| Compound | Symmetry | Case | Theory | Result | observed |
|---|---|---|---|---|---|
| ScAl3O6 | P-3m1 | -2% biaxial strain in the (0001) plane | DFT-PBEsol | perpendicular strain ε$_{⊥}$ along the (0001) normal 1.453 % | - |
| tetragonal AgLaO$_{2}$ | #141 | - | DFT-PBE | formation energy per atom -2.10 eV atom⁻¹ | - |
| monoclinic SnSiO$_{4}$ | #3 | - | mBJ | effective mass of electrons 0.65 m0 | - |
| rhombohedral AuAlTe$_{2}$ | #166 | - | LDA+SOC | density of states within about 0.2 eV of the Fermi energy 0.468 states/eV per atom; average band velocity magnitude at E$_{F}$ 6.680 10⁵ m/s | - |
| tetragonal Hf$_{2}$GeSiO$_{8}$ | #82 | - | DFT (LDA) | calculated smallest valence-to-conduction band gap at the same k-point 4.476 eV | - |
| RuIn3 | P42/mnm | +1.2% biaxial strain in the (001) plane | DFT-r2SCAN | cell parameter a 7.114 Å; c 7.207 Å; volumetric mass density 8.113 g cm⁻³; mean nearest-neighbour (NN) spacing 2.689 Å; shortest Ru–neighbor distance in the first coordination shell 2.686 Å; longest Ru–X distance (X = first-shell neighbor) 3.144 Å | unstrained RuIn3 (P42/mnm): a = 7.003, c = 7.247 Å (diffraction) |
| orthorhombic Ga$_{2}$AlN$_{3}$ | #44 | - | GLLB-SC | calculated VBM–CBM gap 3.75 eV | Ga2AlN3 (alloy, P63mc): band gap = 4.09 eV (film, photoluminescence peak) |
| antiperovskite Cr$_{3}$GaN | - | - | DFT-PBEsol | lowest zone-center optical phonon frequency (negative if imaginary) 100.5 cm^-1 | - |